1. Cu3SbTe4(010) surface (Pmn21), 14.6 Å thick film: BEEF-vdW density of states within about 0.2 eV of the Fermi level 0.560 states/eV per atom
2. TiNbSi4(110) surface (C2/m), 10.2 Å thick film: HSE06 work function 3.57 eV
3. Ta2Nb4As3P3 (Cm), substitutional Mo on the Nb site (MoNb) (site 1 of 4), substitution level 1/12: r²SCAN density of states within about 0.4 eV of the Fermi level 0.251 states/eV per atom
4. Pt5Cu2Ga(100) surface (Pbam), 5.4 Å thick film: GGA-PBEsol density of states within about 0.2 eV of the Fermi level 0.990 states/eV per atom
5. MgLaNiAl, (110) slab, ≈8-Å-thick layer with the outermost Al substituted by In, indices in the ordered crystal's lattice basis: GGA-PBEsol work function 4.04 eV
6. MgY4In3(100) surface (I4/mmm), 5.2 Å thick film: r²SCAN density of states within about 0.2 eV of the Fermi level 1.278 states/eV per atom
7. Ba4Mg3 (Cmmm), substitutional Al on the Mg site (AlMg), substitution level 1/12: HSE06 (remark: doubtful: it includes the strain energy of another functional's geometry) substitution energy 0.09 eV
8. Ca2BiF (P21/c): GGA-PBEsol (remark: without LO-TO splitting) highest zone-center phonon frequency 357 cm⁻¹
9. SiSTe (P21/c), isolated sheet, 1L nanosheet: vdW-DF-cx electron affinity 3.25 eV
10. Pd6InSn (P-6m2): MACE-MPA-0 (machine-learned potential) elastic constant C44 33.36 GPa, highest zone-centre vibration of the computed cell 185.7 cm⁻¹, Poisson's ratio (Hill average) 0.359, longitudinal speed of sound in a polycrystal 4.203 km/s, transverse speed of sound in a polycrystal 1.972 km/s, elastic Debye temperature 259.3 K
11. dinickel boride (I4/mcm), substitutional S on the B site (SB), substitution level 1/8: MS-B86bl density of states within about 0.4 eV of the Fermi level 0.589 states/eV per atom
12. Zn2HfO4 (C2/m): MACE-MPA-0 (machine-learned potential) formation energy -2.44 eV per atom
13. HfTiMo2N2 (Pm), neutral missing Mo atom (VMo) (site 1 of 2), pure-element reservoirs, 24-atom supercell: PET-MAD-S 1.6 (machine-learned potential) formation energy 2.19 eV
14. Pd4AuSn(100) surface (C2/m), 12.5 Å thick film: r²SCAN mean distance to the nearest neighbour 2.741 Å, distance between the film's outermost nuclei 10.98 Å, shortest distance between two atoms 2.702 Å
15. CaZr2TeO8 (Cmmm), substitutional Ba on the Ca site (BaCa), substitution level 1/4: r²SCAN substitution energy 2.44 eV
16. YbPtGe (Pnma), (010) surface, 4.4 Å film: MACE-MPA-0 (machine-learned potential) surface energy 0.92 J/m²
17. SrPdIn (Pnma): r²SCAN volume 24.9 Å³ per atom
18. V9Zn2Si16 (C2), middle pair: BEEF-vdW density of states within about 0.4 eV of the Fermi level 0.445 states/eV per atom
19. infinite-layer barium cuprate, substitutional Se on the O site (SeO), substitution level 1/16: BEEF-vdW density of states within about 0.4 eV of the Fermi level 0.297 states/eV per atom
20. Sc5P4O (I4): SCAN density of states within about 0.4 eV of the Fermi level 0.211 states/eV per atom
21. orthorhombic palladium monosilicide, substitutional Sn on the Si site (SnSi), substitution level 1/16: HSE06 density of states within about 0.4 eV of the Fermi level 0.223 states/eV per atom
22. magnesium ditelluride (Pnnm): PET-OMAD-S (machine-learned potential) formation energy -0.54 eV per atom
23. Sc6C2PSe3 (P-1), neutral missing Sc atom (VSc) (next to 2 C, 1 P and 3 Se), pure-element reservoirs, 36-atom supercell: HSE06 (remark: doubtful: it includes the strain energy of another functional's geometry) formation energy 4.50 eV
24. Y2AgGa9 (P4/mmm), neutral Ga vacancy (site 2 of 4), 24-atom cell: r²SCAN mean outward shift of the defect site's first shell of neighbours -0.056 Å, largest shift of a host atom 0.668 Å
25. Ti10AlGa (C2/m): WC (remark: doubtful: it includes the strain energy of another functional's geometry) energy of mixing from Ti5Al and Ti5Ga in the Cmmm structure 0.860 meV/atom
26. CoPt3Ni2(100) surface (C2/m), 12.9 Å thick film: HSE06 density of states within about 0.2 eV of the Fermi level 0.250 states/eV per atom, spin polarisation near the Fermi level 4.01 %, largest spin moment on one atom 2.419 μB
27. cubic caesium potassium antimonide(110) surface, 12.1 Å thick film: HSE06 ionization potential 2.74 eV [measured: CsK2Sb (Fm-3m): ionisation energy 2.1 eV (film)]
28. TeSO4 (Ima2): HSE06 formation energy -1.05 eV per atom
29. CaPd2Au4(101) surface (I4/mmm), 12.7 Å thick film: HSE06 (remark: doubtful) density of states within about 0.2 eV of the Fermi level 0.204 states/eV per atom
30. Ti4NiAgAl6 (Imm2), neutral O interstitial, 24-atom cell, from the pure elements: LDA (remark: doubtful: it includes the strain energy of another functional's geometry) formation energy -3.71 eV
31. stannite CZGeSe (I-42m), substitutional Re on the Cu site (ReCu), substitution level 1/8: PBE0 calculated widest gap near the Fermi level 0.467 eV, calculated gap between filled and empty levels 0.000 eV [measured: undoped Cu2ZnGeSe4 (I-4): band gap 1.38 eV (powder, diffuse reflectance)]
32. In4P3As (P3m1): HISS calculated band gap 1.41 eV